DFT results

## Ga₈TeSe₄S₃ in No. 156
HSE06+D3 results
a-axis lattice constant: 3.736 Å
c-axis lattice parameter: 32.52 Å
D_calc: 4.638 g/cm³
average nearest-neighbor distance ⟨dNN⟩: 2.428 Å
d_min(Te–first shell): 2.577 Å
distance from tellurium to the furthest atom in its first coordination sphere: 2.577 Å

## MgCd₂ZnTe₄ in No. 160
DFT-PBEsol results
a-axis lattice constant: 4.503 Å
c-axis lattice parameter: 88.62 Å
D_calc: 5.281 g/cm³
average nearest-neighbor distance ⟨dNN⟩: 2.737 Å

## FrKMnF₅ in No. 47
DFT-HSE06 results
a-axis lattice constant: 4.193 Å
unit-cell edge length b: 5.832 Å
c-axis lattice parameter: 6.703 Å
D_calc: 4.173 g/cm³
average nearest-neighbor distance ⟨dNN⟩: 2.189 Å
d_min(Fr–first shell): 3.215 Å

## CuAlS₂ in No. 84
DFT-HSE06 results
remark: doubtful: the cell may not be fully relaxed
a-axis lattice constant: 5.906 Å
c-axis lattice parameter: 5.916 Å
D_calc: 2.489 g/cm³
lab value: CuAlS2 (chalcopyrite, I-42d): density 3.47 g/cm³

## Zn2AlNS2 in Cmc21
DFT-HSE06 results
a-axis lattice constant: 10.94 Å
unit-cell edge length b: 6.225 Å
c-axis lattice parameter: 5.728 Å
D_calc: 4.016 g/cm³
average nearest-neighbor distance ⟨dNN⟩: 2.056 Å

## TiCrIrZn in No. 216, spins parallel
DFT-PBEsol results
a-axis lattice constant: 6.041 Å
D_calc: 10.77 g/cm³
average nearest-neighbor distance ⟨dNN⟩: 2.616 Å

## Sb₂O₃ in No. 186, at 8 GPa
DFT-HSE06 results
a-axis lattice constant: 7.278 Å
c-axis lattice parameter: 5.584 Å
D_calc: 7.560 g/cm³
average nearest-neighbor distance ⟨dNN⟩: 2.062 Å
d_min(Sb–first shell): 1.977 Å
distance from antimony to the furthest atom in its first coordination sphere: 2.172 Å
lab value: Sb2O3 (valentinite, Pccn) at ambient pressure: density 5.7 g/cm³

## Cu₆InO₈ in No. 225
DFT-r2SCAN results
a-axis lattice constant: 9.151 Å
D_calc: 5.410 g/cm³
average nearest-neighbor distance ⟨dNN⟩: 1.929 Å

## Ni4AgPdSn8 in C2/m, -2% biaxial strain in the (001) plane
DFT-r2SCAN results
a-axis lattice constant: 17.62 Å
unit-cell edge length b: 4.099 Å
c-axis lattice parameter: 7.423 Å
D_calc: 8.731 g/cm³
average nearest-neighbor distance ⟨dNN⟩: 2.598 Å
d_min(Ag–first shell): 2.592 Å

## alpha-CF4 in C2/c, at 2 GPa
HSE06+D3 results
remark: doubtful: two programs disagree under rVV10
a-axis lattice constant: 8.120 Å
unit-cell edge length b: 4.051 Å
c-axis lattice parameter: 8.138 Å
volumetric change: -15.28 %
lab value: CF4 (C2/c): a = 8.435, b = 4.32, c = 8.48 Å (diffraction, on the paper's own axes)

## In₅As₃S₃ in No. 25
DFT-r2SCAN results
a-axis lattice constant: 4.191 Å
unit-cell edge length b: 12.54 Å
c-axis lattice parameter: 5.993 Å
D_calc: 4.720 g/cm³
average nearest-neighbor distance ⟨dNN⟩: 2.517 Å

## HfTi₂Cu₄Si₄ in No. 44, +1% biaxial strain in the (010) plane
DFT-r2SCAN results
a-axis lattice constant: 3.870 Å
unit-cell edge length b: 6.227 Å
c-axis lattice parameter: 12.82 Å
D_calc: 6.884 g/cm³
average nearest-neighbor distance ⟨dNN⟩: 2.430 Å
d_min(Cu–first shell): 2.280 Å

## FeCo₂Ga in No. 225, at 1.5 GPa
DFT-PBEsol results
a-axis lattice constant: 5.647 Å
D_calc: 8.978 g/cm³
average nearest-neighbor distance ⟨dNN⟩: 2.445 Å
d_min(Fe–first shell): 2.445 Å
distance from iron to the furthest atom in its first coordination sphere: 2.445 Å
volumetric change: -0.673 %
lab value: FeCo2Ga (Fm-3m) at ambient pressure: a = 5.751 Å (powder X-ray diffraction)

## ordered SnS₁.₅Se₀.₅ in No. 2
r2SCAN+D3(BJ) results
a-axis lattice constant: 6.480 Å
unit-cell edge length b: 7.398 Å
c-axis lattice parameter: 7.399 Å
D_calc: 4.731 g/cm³
average nearest-neighbor distance ⟨dNN⟩: 2.591 Å
d_min(Se–first shell): 2.683 Å

## Pt₅Zn₃ in No. 65, +1% uniaxial strain along [001]
DFT-r2SCAN results
a-axis lattice constant: 7.356 Å
unit-cell edge length b: 7.917 Å
c-axis lattice parameter: 4.012 Å
D_calc: 16.65 g/cm³
average nearest-neighbor distance ⟨dNN⟩: 2.667 Å
d_min(Pt–first shell): 2.609 Å

## CaFeOTe in No. 11, -2% biaxial strain in the (001) plane
DFT-r2SCAN results
a-axis lattice constant: 4.009 Å
unit-cell edge length b: 6.186 Å
c-axis lattice parameter: 6.698 Å
D_calc: 5.019 g/cm³
average nearest-neighbor distance ⟨dNN⟩: 2.279 Å
d_min(Ca–first shell): 2.285 Å